Calculated properties

MnCo3 [Fm-3m] by DFT (r2SCAN) → maximum local moment m_max 3.36 μB, J_s 2.30 T, Fermi-level spin polarization magnitude 55 %, energy advantage of parallel spin alignment over the best alternative arrangement 218 meV per magnetic atom; vs experiment: Co0.75Mn0.25 (alloy, Fm-3m): ordered moment = 0.6 μB (for Co, average moment), saturation moment per atom = 0.5 μB (magnetisation)
CrSiS3 [R-3], temperature: 300 by r2SCAN+rVV10 (remark: without scattering by spins) → largest eigenvalue of κ_lat (r2SCAN, phonon BTE, T = 300 K) 47.23 W/mK, κ_L (avg., isotopically pure, 300 K, r2SCAN-BTE) 33.12 W/mK, lattice contribution to the thermal conductivity along a at 300 K (Boltzmann transport, r2SCAN functional) 47.23 W/mK, component of the lattice thermal conductivity tensor along b at 300 K (DFT-r2SCAN, BTE) 47.23 W/mK, lattice thermal conductivity κ_L in the c direction at 300 K from the phonon BTE with the r2SCAN functional 2.96 W/mK